Task: estimate the LDA result for AlGa2AgY (space group No. 119) (remark: without LO-TO splitting).
Answer: ω_max(Γ) 287 cm-1

Q: What does r2SCAN+SOC give for chalcopyrite SnZnSb2 (under biaxial strain of +1.5% in the (110) plane) (remark: doubtful: so small a gap may close between the k-points)?
A: The calculated band gap E_g is 0.02 eV.
Experiment gives unstrained SnZnSb2 (chalcopyrite, I-42d) a band gap of 0.4 eV.

Task: estimate the HSE result for Zn2Mg2S3Te (space group No. 38) (at a pressure of 4 GPa).
Answer: unit-cell edge length a 3.943 Å, cell parameter along the b axis 7.995 Å, lattice constant c 11.26 Å, theoretical density 3.772 g cm⁻³, average nearest-neighbor distance ⟨d_NN⟩ 2.388 Å and minimum first-shell distance around S 2.341 Å

Task: estimate the optB88-vdW result for Tl2PBi (space group No. 122) (remark: doubtful: it includes the strain energy of another functional's geometry).
Answer: formation energy 0.26 eV/atom

Task: estimate the GGA-PBEsol result for AgCuCaSi2 (space group No. 119).
Answer: min. optical phonon freq. at Γ (imag. as negative) 106.0 cm-1, phonon-limited basal-plane resistivity at 300 K 9.699 micro-ohm cm, phonon resistivity ρ_ph parallel to c at T = 300 K 6.499 micro-ohm cm, electron-phonon coupling strength λ 0.225 and electron mean free path λ (300 K) 17.25 nm

Task: estimate the GGA-PBEsol result for NiPt2Hf (space group No. 123).
Answer: atomic volume 14.8 Å^3/atom

Q: What does GGA-PBEsol give for HfSi2GeO8 (space group No. 35) (at a pressure of 4.5 GPa)?
A: The atomic volume is 9.2 Å^3/atom.

Task: estimate the GGA-PBEsol result for CuCaSi3 (space group No. 107).
Answer: atomic volume 16.5 Å^3/atom

Task: estimate the OFR2 result for ZnCoZr (space group No. 63).
Answer: formation energy -0.38 eV/atom

Q: What does MACE-MPA-0 (machine-learned potential) give for NaBiSe2 (space group R-3m) (remark: without LO-TO splitting)?
A: The ω_max(Γ) is 182 cm-1.

Q: What does HSE06+D3(BJ) give for SeO2 (space group P42/mbc) (-1% biaxial strain in the (001) plane)?
A: The calculated direct band gap is 5.425 eV, the strain energy is 0.571 meV atom⁻¹ and the half-trace of the in-plane stress tensor (compression negative) is -0.664 GPa.

Task: estimate the r²SCAN result for Nb3TaAs2P2 (space group No. 8).
Answer: min. optical phonon freq. at Γ (imag. as negative) 134.6 cm-1

Task: estimate the r2SCAN+rVV10 result for CuCdPt2 (space group No. 99).
Answer: formation energy -0.12 eV/atom

Q: What does HSE06+D3(BJ) give for LiAsCO (space group No. 63)?
A: The min. optical phonon freq. at Γ (imag. as negative) is 76.79 cm-1.

Task: estimate the r²SCAN result for tetragonal WO3 (space group No. 130) (under biaxial strain of -1% in the (001) plane).
Answer: calculated band gap E_g 1.63 eV
In experiments on unstrained WO3 (P21/c), the band gap is 2.7 eV.

Task: estimate the PET-OMat-S (machine-learned potential) result for zinc-blende CdS (space group F-43m) (+1.6% uniaxial strain along [111]).
Answer: atomic volume 26.3 Å^3/atom
Experimentally, unstrained CdS (F-43m) has a volume of 24.81 Å³/atom (diffraction).

Q: What does HSE give for CdMgSSe (space group No. 156) (under biaxial strain of -0.5% in the (0001) plane)?
A: The calculated band gap E_g is 2.38 eV.

Task: estimate the r²SCAN result for NbTiSi4 (space group Amm2).
Answer: atomic volume 14.5 Å^3/atom

Task: estimate the PET-OMAD-S (machine-learned potential) result for In2Sc3N5 (space group No. 71).
Answer: atomic volume 11.7 Å^3/atom

Task: estimate the rVV10 result for Hf4TiS6Se4 (space group P3m1) (remark: doubtful: the gap is so narrow that the bands may be inverted).
Answer: electron effective mass m* 1.14 m_0

Q: What does PET-MAD-S 1.6 (machine-learned potential) give for CdAt2 (space group No. 122)?
A: The formation energy is -0.72 eV/atom.

Q: What does PBEsol+D3 give for cubic BAs (space group F-43m) (+3% uniaxial strain along [001], other dimensions held)?
A: The min. optical phonon freq. at Γ (imag. as negative) is 679.2 cm-1.

Task: estimate the optB88-vdW result for CuMgBa2 (space group No. 160).
Answer: in-plane ρ_0 × λ (⊥ c) 19.75 10⁻¹⁶ Ω m² and (ρλ)_c 32.36 10⁻¹⁶ Ω m²

Q: What does LDA give for CaGe2Br6 (space group No. 166) (remark: doubtful)?
A: The m_h* (harmonic average over directions) is 2.067 m_0.